Computed values

With DFT (PBE), we obtain for SiSn [Pm-3m] a volume of 21.3 Å³ per atom.

Calculations on Al<sub>2</sub>LuScO<sub>6</sub> [No. 14] with SevenNet-l3i5 (machine-learned potential) yield a volume of 11.3 Å³ per atom.

With MACE-MPA-0 (machine-learned potential), we obtain for Zr<sub>2</sub>HfPb<sub>3</sub>O<sub>9</sub> [No. 65] a volume of 14.8 Å³ per atom.

With DFT-LDA, we obtain for ZnPt [No. 194] a volume of 15.8 Å³ per atom. In experiments on ZnPt (P4/mmm), the volume is 14.40 Å³/atom (diffraction).

With r2SCAN meta-GGA, we obtain for Hg<sub>2</sub>La [No. 191] a volume of 26.7 Å³ per atom. Experimentally, it has a volume of 25.83 Å³/atom (diffraction).

With PBE+U, we obtain for MoGdC<sub>3</sub> [No. 59] a volume of 12.6 Å³ per atom.

With DFT-LDA, we obtain for InLiTl<sub>2</sub>Cl<sub>6</sub> [No. 164] (pressurized to 6 GPa) a volume of 20.5 Å³ per atom.

With PBE+D3(BJ), we obtain for Sn<sub>2</sub>NbHfS<sub>8</sub> [No. 8] a volume of 21.7 Å³ per atom.

With DFT (PBEsol), we obtain for CrTaSiC [No. 164] (pressurized to 15 GPa) a volume of 11.3 Å³ per atom.

Calculations on PbInAg<sub>6</sub> [No. 123] with LAK yield a volume of 21.5 Å³ per atom.

With rigid-ion Morse (force field), we obtain for ilmenite-type nickel(II) titanate (ε_[1-100] = -1.2%, uniaxial) a volume of 10.3 Å³ per atom. When unstrained NiTiO3 (R-3) is measured, the volume is 10.08 Å³/atom (diffraction).

Calculations on MgNa3Se4Y [P-43m, No. 215] with r2SCAN meta-GGA yield a volume of 28.5 Å³ per atom.

With DFT (PBEsol), we obtain for Cd<sub>2</sub>SSe [No. 160] (biaxially strained by +1% in the (0001) plane) a volume of 26.8 Å³ per atom.

Calculations on AlW [No. 123] with PET-OMat-S (machine-learned potential) yield a volume of 15.5 Å³ per atom.

With rev-vdW-DF2, we obtain for Bi<sub>4</sub>SnTe<sub>7</sub> [No. 164] (biaxially strained by -0.75% in the (0001) plane) a volume of 34.1 Å³ per atom.

Calculations on half-Heusler MnIrSb [No. 216] (biaxially strained by +0.75% in the (111) plane) with DFT (PBEsol) yield a volume of 18.4 Å³ per atom.

With r2SCAN meta-GGA, we obtain for hcp magnesium metal a volume of 22.4 Å³ per atom. When it is measured, the volume is 23.24 Å³/atom (diffraction).

Calculations on NbTaCN [No. 25] (ε_[010] = +1%, uniaxial) with DFT (PBE) yield a volume of 11.3 Å³ per atom.

Calculations on Cd<sub>2</sub>SeTe [No. 160] (biaxially strained by -2% in the (0001) plane) with PET-MAD-S 1.6+D3(BJ) (machine-learned potential) yield a volume of 30.7 Å³ per atom.

With DFT (PBEsol), we obtain for alpha-germanium(IV) nitride (biaxially strained by -0.8% in the (0001) plane) a volume of 12.3 Å³ per atom.

Calculations on Na4LiH5 [I4/mmm] with PET-MAD-S 1.6 (machine-learned potential) yield a volume of 12.6 Å³ per atom.

With r2SCAN meta-GGA, we obtain for strontium digallide (SrGa<sub>2</sub>) [No. 191] a volume of 25.9 Å³ per atom.

With PET-OMat-S+D3(BJ) (machine-learned potential), we obtain for HfSSe [R3m] (-1.2% uniaxial strain along [1-100]) a volume of 22.5 Å³ per atom.

Calculations on Cd<sub>6</sub>S<sub>4</sub>TeSe [No. 146] with MACE-MPA-0 (machine-learned potential) yield a volume of 28.5 Å³ per atom.